As1 Cd1 N1 Th1 (No. 166) (under uniaxial strain of +1.5% in the [11-20] direction) was studied in HSE06 (remark: without LO-TO splitting), where its highest-frequency Γ mode without LO–TO splitting equals 557 1/cm.
Within PBEsol, Al2 W1 Zn1 (No. 119) (remark: without LO-TO splitting) is found to have a highest-frequency Γ mode without LO–TO splitting of 361 1/cm.
Mg4NiZn3 (P4/mmm) was studied in PBEsol (remark: without LO-TO splitting), where its highest-frequency Γ mode without LO–TO splitting equals 311 1/cm.
CdSe (Fm-3m) (+2% biaxial strain in the (001) plane) was studied in PET-OMat-S (machine-learned potential) (remark: without LO-TO splitting), where its highest-frequency Γ mode without LO–TO splitting equals 104 1/cm. Experiment gives unstrained CdSe (P63mc) a zone-centre TO phonon of 165 cm⁻¹.
chalcopyrite AgGaS2 (No. 122) (under uniaxial strain of +1.5% in the [001] direction) was studied in PET-MAD-S 1.6 (machine-learned potential) (remark: without LO-TO splitting), where its highest-frequency Γ mode without LO–TO splitting equals 343 1/cm. As measured, unstrained AgGaS2 (I-42d) has a highest zone-centre phonon of 368 cm⁻¹ (a transverse E mode).
Ca1 N2 Si1 (No. 122) (at p = 15 GPa) was studied in r2SCAN (remark: without LO-TO splitting), where its highest-frequency Γ mode without LO–TO splitting equals 986 1/cm.
Ir2 Ni1 Si3 Ti3 (No. 189) was studied in MACE-MPA-0 (machine-learned potential) (remark: without LO-TO splitting), where its highest-frequency Γ mode without LO–TO splitting equals 320 1/cm.
Ga2SbS4 (I4/m) (+2.4% biaxial strain in the (001) plane, other dimensions held) was studied in MACE-MPA-0 (machine-learned potential) (remark: without LO-TO splitting), where its highest-frequency Γ mode without LO–TO splitting equals 364 1/cm.